* SnTiS2Se2 in P3m1: r2SCAN+rVV10 atomic volume 23.0 Å³/atom
* gold gallium oxide AuGaO2 in R-3m: DFT (r2SCAN) atomic volume 12.0 Å³/atom
* ZrAs2O6F2 in P-3m1: HSE06+D3 atomic volume 15.5 Å³/atom
* intermetallic Nb2VRh in P4/mmm, +1.5% biaxial strain parallel to (001): revTPSS atomic volume 15.9 Å³/atom
* half-Heusler ScPtSb in F-43m: DFT (LDA) atomic volume 20.4 Å³/atom
* yttrium titanium nitride YTiN2 in R-3m: r2SCAN+SOC atomic volume 11.7 Å³/atom
* intermetallic W5Mo in Cmmm: EAM (force field) atomic volume 15.9 Å³/atom
* WMoS4 in R3m: GFN1-xTB (tight binding) (remark: doubtful: it relaxed to a cell whose proportions differ from the given one's by over 8%) atomic volume 17.2 Å³/atom
* orthorhombic magnesium silicon nitride, +1.5% biaxial strain parallel to (100): MS-PBEl atomic volume 11.0 Å³/atom
* hexagonal lithium antimonide in P6_3/mmc: DFT (r2SCAN) atomic volume 19.7 Å³/atom; vs experimental value: volume 19.88 Å³/atom (diffraction)
* indium telluride In2Te in R-3m, at p = 6 GPa: HISS+SOC atomic volume 26.7 Å³/atom
* calcium squarate (CaC4O4) in I4_1/amd: DFT (r2SCAN) atomic volume 13.5 Å³/atom
* Hf2V4CN5 in P3m1: DFT-PBEsol atomic volume 9.5 Å³/atom
* Cd2SbAsS4Br2 in Cm: vdW-DF atomic volume 26.5 Å³/atom
* InAlBSb3 in Cm: hybrid DFT (HSE06) atomic volume 27.2 Å³/atom
* Si3As4 in P63/m: PBE0 atomic volume 24.4 Å³/atom
* zirconium niobium nitride Zr3NbN4 in Pm-3m: DFT-PBEsol atomic volume 11.5 Å³/atom
* intermetallic FeCoNi3 in Cm: SevenNet-l3i5 (machine-learned potential) atomic volume 10.9 Å³/atom
* Ti4CAs2N in P-3m1: DFT-PBEsol atomic volume 12.7 Å³/atom
* intermetallic PdNi2Ga in P4/mmm: rMS-RPBEl atomic volume 12.4 Å³/atom
* calcium niobium oxide CaNbO3 in I4/mcm: DFT (r2SCAN) atomic volume 12.4 Å³/atom
* Re2S2TeSe in Imm2: hybrid DFT (HSE06) atomic volume 20.0 Å³/atom
* intermetallic SrMn2Bi2 in I4/mmm, at p = 0.5 GPa: SOGGA atomic volume 25.3 Å³/atom
* intermetallic AgCuZn2 in Pmmn: AM05 atomic volume 13.5 Å³/atom
* Pb3SSe2 in P-3m1: hybrid DFT (HSE06) atomic volume 28.4 Å³/atom
* cubic cadmium selenide in F-43m, -1% biaxial strain parallel to (110): hybrid DFT (HSE06) atomic volume 28.7 Å³/atom; vs experimental value: unstrained CdSe (P63mc): volume 28.05 Å³/atom (diffraction)
* gold gallium aluminum antimonide AuGa4AlSb6 in P3m1: r2SCAN+D3(BJ)+SOC atomic volume 28.4 Å³/atom
* MgCdSeS in Pmm2: DFT (r2SCAN) atomic volume 20.5 Å³/atom
* strontium bismuth oxide Sr4Bi2O in I4/mmm: vdW-DF3-opt1 atomic volume 30.6 Å³/atom
* yttrium scandium indium nitride YScIn2N4 in Pmm2, -1% [001] uniaxial strain: PET-OMat-S+D3(BJ) (machine-learned potential) atomic volume 12.7 Å³/atom
* intermetallic MgNiCuZn in F-43m, at p = 7.5 GPa: DFT (LDA) atomic volume 11.8 Å³/atom
* intermetallic Rh2InSn in P4/mmm: DFT-PBEsol atomic volume 16.5 Å³/atom